Computed values

monoclinic MoNbO$_5$Cl [P2$_1$] by r2SCAN+rVV10 => magnetic moment 0.00 μB/atom
trigonal HgY$_2$O$_4$ [P$\bar{3}$m1] by HSE06 => theoretical band gap 3.63 eV
tetragonal K$_4$O$_5$S [I$\bar{4}$] by G0W0 with spin-orbit coupling => theoretical band gap 3.95 eV
orthorhombic ZnBa$_2$P$_2$ [Ibam] by DD-RSH-CAM with spin-orbit coupling => theoretical band gap 1.31 eV
cubic SnS$_2$ [Fd$\bar{3}$m] by HSE06 => theoretical least direct gap 2.17 eV [observed: SnS2 (CdI2 type (C6), P-3m1): smallest direct gap 2.88 eV (direct transition, optical absorption)]
MgPd3B [Pm-3m], (210) surface by r2SCAN => surface energy 1.43 J/m2
monoclinic SnAcI [C2/m] by r2SCAN+rVV10 => magnetic moment 0.00 μB/atom
tetragonal NbLaNaKO$_5$ [P4/nmm] by r2SCAN => formation energy -2.93 eV/atom
Li3TaO4 [I4/mmm] by r2SCAN+rVV10 => magnetic moment 0.00 μB/atom
Ni9Bi3As8 [R-3m] by r2SCAN => volume 16.5 Å³/atom
rhombohedral SnSi$_4$O$_{25}$As$_6$ [R$\bar{3}$c] by r2SCAN => formation energy -1.85 eV/atom
tetragonal ZrGeO$_4$ [I4$_1$/a] by r2SCAN+rVV10 => magnetic moment 0.00 μB/atom
trigonal Pt$_2$IrCa$_3$Sr$_3$ [P3m1] by r2SCAN => density 5.93 g/cm³, energy above competing phases 67 meV/atom, cohesive energy 3.91 eV/atom, states at Fermi level 0.51 per eV per atom
trigonal BiTlCl$_6$ [P312] by optB86b-vdW => density 4.39 g/cm³, energy above competing phases 8 meV/atom
Zr10Sn3Si3 [P-62m] by r2SCAN => formation energy -0.70 eV/atom
Si: the Si(001) surface with 1 As, 2 P and 2 H added, structure 4b1b35 by our DFT code (PBEsol) => energy from the start -2.41 eV
orthorhombic NaVO$_4$H$_2$ [Pbcn] by r2SCAN => electronic permittivity by r2SCAN 2.69
tetragonal InAgTe$_2$ [I$\bar{4}$2d] by HSE06 => theoretical band gap 0.95 eV [observed: band gap 0.95 eV (300 K, thermal gap)]
tetragonal Ag$_2$Pt$_2$Ba(101) surface [I4/mmm] by PBE => work function 2.75 eV
four-coordinate vacancy next to Mg in HfO$_2$ (Δμ(O) = −2 eV) by VASP (PBEsol, Makov-Payne) => depth of the first electron 1.08 eV, relaxation energy of the first electron 1.09 eV, correlation energy U 0.394 eV
Ce in a {Ca$_9$Lu$_3$}[Al$_8$](Si$_9$Al$_3$)O$_{48}$ host by ΔSCF with PBEsol => emission energy 2.521 eV
SiGe alloy (Ge fraction: 45%, dopant: Ga, doping level: 10^15.1/cm³, growth temperature: 600 °C) by VASP (PBEsol) (remark: an upper limit) => log10 of the compensating charge per cm³ 12
TlScSe2 [P-3m1], (0001) surface by r2SCAN+rVV10 => ionization potential 4.12 eV
MgIBr [P-3m1] by r2SCAN+rVV10 => theoretical band gap of a free layer 4.28 eV
cubic ZrC(100) surface by RPBE => barrier to splitting gaseous H2 in RPBE 0.74 eV, transition-state energy for splitting H2 in RPBE 0.74 eV, energy of H2's fragments side by side in RPBE 0.59 eV
doped diamond (C) sample (dopant B, dopant density 10^20.1/cm³, growth temp. 1700 °C) by HSE (25% exact exchange, 33% in cubic BN) defect energies in mass action => log10 of the holes per cm³ 19.01, supersaturation 0.217 eV
Zn3S2F2 [Cm] by r2SCAN => magnetic moment 0.00 μB/atom
cubic Au [Fm$\bar{3}$m] by r2SCAN+rVV10 => volume 17.2 Å³/atom [observed: volume 16.88 Å³/atom (293 K, diffraction)]
Ta2Si [I4/mcm], (112) surface by r2SCAN => work function 4.08 eV
AcBeGe [P-6m2] by r2SCAN => formation energy -0.59 eV/atom
tetragonal ZrMgSc$_2$As$_4$ [I4/mmm] by BEEF-vdW => formation energy -1.04 eV/atom
rhombohedral PaCsO$_3$(0001) surface [R$\bar{3}$] by r2SCAN+rVV10 => ionization potential 4.14 eV